First-principles data

formula, symmetry, system, theory, "κph at 300 K along the most thermally conductive direction, from the BTE at the HSE06 level [W/m-K]", HSE06-BTE average κ_lat at 300 K with no isotope scattering [W/m-K], "relative contribution of four-phonon processes to the scattering of heat-carrying modes at 300 K, from the Boltzmann transport equation with HSE06 [%]", "phonon mean free path at 50% cumulative lattice thermal conductivity at 300 K (BTE, HSE06) [nm]", "lattice thermal conductivity κa at 300 K (Boltzmann transport, HSE06 hybrid functional) [W/m-K]", HSE06-BTE κl ∥ b at 300 K [W/m-K], measured
layered LiCoO₂, R3̄m, temperature: 300, DFT-HSE06, 33.65, 25.30, 19.6, 23.7, 33.65, 33.65, "thermal conductivity 4 W/(m K) (polycrystal, 280 K, steady-state)"